Ti2Ba3O7 [Fmm2], substitutional hydrogen on the oxygen site (H_O) (site 3 of 3), sublattice concentration 1/14 by r2SCAN0 (remark: doubtful) => computed maximum bandgap in the neighbourhood of the Fermi energy 3.409 eV, total spin moment m_s of the cell 0.000 μB, largest local magnetic moment (spin contribution) 0.000 μB
AlGa2P3 [P3m1], neutral copper interstitial defect (Cu_i), 24-atom supercell, elemental reference states by DFT-PBEsol => defect formation enthalpy ΔH_f 1.8 eV
ZnMnPCl [R3m], two-dimensional crystal, layer number N = 1 by DFT (LDA) (remark: not the ground state; doubtful: it includes the strain energy of another functional's geometry) => E_f -0.1 eV per atom
GeSb2Se2Te2, substitutional phosphorus on the tellurium site (P_Te) (site 1 of 2) in a sheet, sublattice concentration 1/8 by DFT (LDA) (remark: doubtful: it includes the strain energy of another functional's geometry) => substitution energy E_sub 0.7 eV
Ni2Fe3, (0001)-cut slab, roughly 8 Å in thickness, a {111} face of the cubic parent, outermost iron substituted with tungsten by WC => total magnetic moment per atom 0.8 μB/atom
wurtzite InP [P63mc], (11-20) surface, 4.2 Å film by DFT-PBE => ionisation energy 5.6 eV; vs experiment: InP (phase not stated): ionisation energy = 5.69 eV (photothreshold)
Mg3SnSe4 [Pm-3m] by DFT-PBE => transverse sound velocity v_t of the polycrystalline aggregate 2.715 km/s, θ_D from the mean sound velocity 315.8 K
molybdenum mononitride (MoN) [P6_3/mmc], neutral oxygen interstitial defect (O_i), 32-site supercell, μ_N at the N-rich limit by LAK (remark: doubtful: it includes the strain energy of another functional's geometry) => defect formation enthalpy ΔH_f 2.9 eV
ZnMgO2 (11-20) surface [P3m1], 4.9-Å-thick slab by revPBE (remark: doubtful: it includes the strain energy of another functional's geometry) => surface energy per unit area 1.2 J m⁻²
BeZnSe2 [I-42d], Al substituting for Zn, 1 in 8 by PET-OMat-S (machine-learned potential) => substitution energy E_sub 0.7 eV
CrMn3Te4 [P-3m1], (10-10) surface, 10.7 Å film by DFT-PBEsol (remark: not the ground state; doubtful) => total magnetic moment per atom 1.9 μB/atom
Zn7CdS8 [P3m1], neutral sulfur vacancy (V_S) (site 8 of 8), 48-atom supercell, elemental reference states by DFT (r2SCAN) => defect formation enthalpy ΔH_f 3.7 eV
B1 aluminium nitride by DFT (r2SCAN) => computed direct band gap 6.137 eV; vs experiment: AlN (F-43m): smallest direct gap = 5.93 eV (film, spectroscopic ellipsometry)
Ru [Fm-3m], (001) surface, 5.6 Å film by DFT (LDA) => mean nearest-neighbor separation 2.594 Å, slab thickness d between the centres of the outermost atoms 3.598 Å, smallest interatomic separation 2.594 Å
AuPt3 [Cmmm], substitutional silver on the platinum site (Ag_Pt) (next to 2 Au and 10 Pt), x_Ag = 8.33% by DFT-PBEsol => a-axis length 5.555 Å, lattice constant b 8.022 Å, lattice parameter c 2.792 Å, doped-site bond distance d_avg, averaged over the 12 nearest neighbours 2.813 Å, relative change in volume per atom 0.592 %
zinc monoxide (ZnO), (110)-cut slab, thickness ≈ 10 Å by DFT-PBE => ionisation energy 6.0 eV
HfMn3Fe3Si4Ge2 [P1] by DFT (LDA) (remark: not the ground state; doubtful: it includes the strain energy of another functional's geometry) => E_f -0.5 eV per atom
CrNb4N5 [I4/mmm] by DFT-PBEsol (remark: not the ground state) => computed VBM–CBM gap 0.0 eV
NaAgCl2 [P4/mmm], (110) surface, 11.0 Å film by DFT-PBEsol => surface energy per unit area 0.2 J m⁻²
NaS2 [I-42d], (110) surface, 10.3 Å film by PBE+D3 => computed VBM–CBM gap 1.8 eV
Cs4I3Br [Pm-3m] by DFT-PBEsol => volume per atom 54 Å³ per atom
SnGeS2TeSe, two-dimensional crystal by DFT-PBEsol (remark: doubtful: it includes the strain energy of another functional's geometry) => E_f -0.2 eV per atom
InGaSbBi (11-20) surface [R3m], 9.1-Å-thick slab by DFT-PBEsol => surface energy per unit area 0.4 J m⁻²
PbCdSSe [P63mc], (10-10) surface, 10.7 Å film by DFT (LDA) (remark: doubtful: it includes the strain energy of another functional's geometry) => surface energy per unit area 0.3 J m⁻²